Task: estimate the PBE+U result for Gd2Pt3Si2 (space group Pbam).
Answer: largest single-site spin moment (m_max) 6.890 μ_B

Q: What does LDA+U give for o-LiMnO₂ (under biaxial strain of +1.5% in the (010) plane)?
A: The largest single-site spin moment (m_max) is 3.679 μ_B.
In experiments on unstrained LiMnO2 (Pmmn), the ordered moment is 3.69 μB (for Mn, 11 K, neutron powder diffraction).

Q: What does GGA-PBE give for MgCd2CuO4 (space group Amm2)?
A: The largest single-site spin moment (m_max) is 0.588 μ_B.

Q: What does GGA-PBE give for cubic V₄GaS₈ (uniaxially strained by -1.2% along [001])?
A: The largest single-site spin moment (m_max) is 1.207 μ_B, the total energy per atom referenced to zero strain is 0.811 meV per atom and the uniaxial stress (+ tensile, − compressive) is -1.163 GPa.
As measured, unstrained V4GaS8 (rhombohedral lacunar spinel, R3m) has an ordered moment of 0.22 μB (for V, 1.5 K, powder neutron diffraction).